Crystal; Space group; System; Functional; Average volume per atom [Å³/atom]; measured
GePt3; C2/m, monoclinic; under 6 GPa; DFT-PBEsol; 14.7; -
Ga2La3Pb3Tl; P3, trigonal; -; DFT-PBE; 29.2; -
GeMg2N4Sn; Pc, monoclinic; biaxial ε_∥ = +1%, (001) plane; DFT-PBEsol; 13.0; -
AgCaO2; Cmme, orthorhombic; -; PBE+D4; 13.4; -
Yb (ytterbium); Fm-3m, cubic; -; DFT-PBE; 34.6; volume 41.28 Å³/atom (diffraction)
SnGeSi2O8; P321; P321 order with 100% unlike pairs; rigid-ion Morse (force field); 19.1; -
TaSi3C3Sn; R3m; -; vdW-DF-cx; 13.4; -
Cu2TlSe2; I4/mmm; -2.4% biaxial strain in the (100) plane; PET-MAD-S 1.6 (machine-learned potential); 20.6; -
rock salt yttrium monosulfide; Fm-3m, cubic; under 1.5 GPa; PET-OMAD-S (machine-learned potential); 20.0; YS (Fm-3m) at ambient pressure: volume 20.65 Å³/atom (diffraction)
Al4As3P; Cm, monoclinic; biaxial ε_∥ = -0.75%, (001) plane; GFN1-xTB (tight binding); 21.4; -
Al2AsP; R-3m; -; DFT-PBE; 17.5; -
ClKO4; F-43m, cubic; -; DFT-PBE; 18.5; volume 17.37 Å³/atom (diffraction)